First-principles data

Crystal; Symmetry; Case; Functional; Remark; Result; experimental value
Au2CuIn; I4/mmm; -; DFT-r2SCAN; -; "density 14.00 g/cm³; mean distance to the nearest neighbour 2.842 Å; lattice constant a 4.224 Å; lattice constant c 7.610 Å; shortest distance from Au to another atom 2.842 Å"; -
In5PAs4; I4/mmm; -; GFN1-xTB (tight binding); -; volume 19.5 Å³/atom; -
RbLiTiF6; P312; -; DFT-r2SCAN; doubtful; hole mass (harmonic mean over directions) 6.446 m_e; -
Ta2TiSi2C5; P3m1; at 20 GPa; DFT-r2SCAN; -; "lattice constant a 3.139 Å; lattice constant c 13.36 Å; density 7.662 g/cm³; mean distance to the nearest neighbour 1.925 Å; shortest distance from Ta to its first shell of neighbours 2.001 Å; longest distance from Ta to its first shell of neighbours 2.041 Å"; -
Co3 Cu4 Fe3; P3m1, trigonal; -; EAM (force field); -; bulk modulus 143 GPa; -
C6 Cu3 Li1 Na2; R32, rhombohedral; -; DFT-HSE06; -; computed band gap 2.92 eV; -
Nb1 S1 Se2 Te3 Zr2; Cm, monoclinic; -; rVV10; -; volume 27.2 Å³/atom; -
Cl1 Se1 Y1; Pmmn, orthorhombic; on the lattice of YSCl; rev-vdW-DF2; doubtful; hole mass (harmonic mean over directions) 0.610 m_e; -
Mn1 Ni1 Rh1 Ta1; I-4m2, tetragonal; -0.75% uniaxial strain along [001]; DFT-PBEsol; -; mean transverse strain 0.299 %; -
ordered BaGeAs0.5P1.5; C2, monoclinic; +0.8% uniaxial strain along [001]; DFT-HSE06; -; volume 26.5 Å³/atom; -
Br2 Fe1 I2 Li1; C2, monoclinic; -; DFT-r2SCAN; -; mean electron effective mass 4.90 m_e; -
RhNi3; Pmmn; -; DFT-PBEsol; -; "density of states within about 0.2 eV of the Fermi level 1.423 states/eV per atom; spin polarisation near the Fermi level -61.10 %; shear modulus (Hill average) 84.80 GPa; Young's modulus (Hill average) 227.3 GPa; largest spin moment on one atom 0.804 μB; Poisson's ratio (Hill average) 0.341"; -
Al2 O7 Ti2; C2/c, monoclinic; +0.75% uniaxial strain along [001]; DFT-r2SCAN; -; "energy relative to the unstrained cell 0.196 meV/atom; uniaxial stress, positive in tension 1.096 GPa"; -
C5 Cl3 Mn1 O5 Sn1; P2_1/c, monoclinic; +2% biaxial strain in the (001) plane; DFT-HSE06; -; computed band gap 4.68 eV; -
Ba4 O10 Zr3; I4/mmm, tetragonal; -; rigid-ion Morse (force field); -; volume 15.7 Å³/atom; -
S2 Sc3 Si1; Immm, orthorhombic; +0.5% biaxial strain in the (001) plane; DFT (LDA); -; density of states within about 0.2 eV of the Fermi level 0.321 states/eV per atom; -
V4Mn5O12; C2/c; -; PBEsol+SOC; -; net magnetic moment 1.45 μB/atom; -
Pb2 Se3 Sn1; P-3m1, trigonal; -; DFT-r2SCAN; -; volume 28.8 Å³/atom; -
Cu1 Ge1 Lu3 S7; P6_3, hexagonal; -; DFT-r2SCAN; -; volume 19.8 Å³/atom; -
In2 Ni1 Pd1; Pmm2, orthorhombic; -0.5% biaxial strain in the (001) plane; DFT-HSE06; -; volume 16.3 Å³/atom; -
tin(IV) oxide; Ama2, orthorhombic; -; DFT-r2SCAN; -; median energy of the optical transitions 8.585 eV; -
Co1 Ni1 Si2; Pmc2_1, orthorhombic; +1% biaxial strain in the (001) plane; DFT (LDA); -; density of states within about 0.2 eV of the Fermi level 0.334 states/eV per atom; -
Al1 Cu4; P2_13, cubic; +3% biaxial strain in the (001) plane; DFT (LDA); -; computed band gap 0.00 eV; -
ordered Mg0.25Cd0.75Se0.75Te0.25; Pmm2, orthorhombic; on the lattice of MgPb3Se3Te; DFT-r2SCAN; doubtful: a control may not isolate what it is meant to, or may not be quite as described; median energy of the optical transitions 3.641 eV; -
Al1 Co1 Nb1 Ti3; Amm2, orthorhombic; -; PET-OMat-S (machine-learned potential); -; volume 15.7 Å³/atom; -
S1 Si1 U1; P4/nmm, tetragonal; -; DFT (LDA); -; volume 17.6 Å³/atom; volume 19.59 Å³/atom (diffraction)
FePtPdNi; Pmm2; -; DFT-PBEsol; -; "density of states within about 0.4 eV of the Fermi level 0.947 states/eV per atom; spin polarisation near the Fermi level -56.46 %; largest spin moment on one atom 3.212 μB"; -
C4H5N3O2; P1; at 2 GPa; EV93; -; computed band gap 2.22 eV; -
Co8 Ir1 Pt1; P3m1, trigonal; -; SevenNet-0 (machine-learned potential); -; "elastic constant C44 53.40 GPa; Poisson's ratio (Hill average) 0.359; longitudinal speed of sound in a polycrystal 5.162 km/s; transverse speed of sound in a polycrystal 2.419 km/s; elastic Debye temperature 354.4 K"; -
Al1 Mg1 Te4 Tl1; I-4, tetragonal; -; DFT-PBEsol; -; "hole mass (harmonic mean over directions) 0.173 m_e; shear modulus (Hill average) 14.28 GPa; Young's modulus (Hill average) 36.46 GPa; elastic constant C11 37.96 GPa; elastic constant C12 22.77 GPa"; -
fergusonite LaNbO4; C2/c; -; DFT-r2SCAN; doubtful: the cell's symmetry or starting geometry may have kept it from a lower structure; mean electron effective mass 2.41 m_e; -
Fe2 Sn3 V1; Cmmm, orthorhombic; -; DFT-r2SCAN; -; "density of states within about 0.2 eV of the Fermi level 0.546 states/eV per atom; spin polarisation near the Fermi level 0.15 %; largest spin moment on one atom 2.600 μB"; -